DFT results

Calculations on trigonal Na2PbS2 [#164] with WC yield a volume per atom of 24.4 Å³/atom. With rVV10, we obtain for orthorhombic GeSe (germanium selenide) [#36] a volume per atom of 27.4 Å³/atom. Experimentally, GeSe (Pnma) has a volume of 22.91 Å³/atom (diffraction). Calculations on Ca3WO6 [P21/c] (+1.2% biaxial strain in the (100) plane) with HSE06 yield a volume per atom of 13.1 Å³/atom. As measured, unstrained Ca3WO6 (P21/c) has a volume of 12.91 Å³/atom (diffraction). Calculations on InAl3NSb3 [R3m] with PBEsol yield a volume per atom of 25.4 Å³/atom. With PET-OMat-S (machine-learned potential), we obtain for Mo3Pb [Pm-3n] a volume per atom of 17.3 Å³/atom. Calculations on rhombohedral BaLiCuSi [#160] with PBEsol yield a volume per atom of 21.4 Å³/atom. With PET-OMat-S (machine-learned potential), we obtain for Mo2NiRh [Pmm2] a volume per atom of 14.0 Å³/atom. With PET-OMat-S (machine-learned potential), we obtain for BaSr3S4 [P4/mmm] a volume per atom of 29.5 Å³/atom.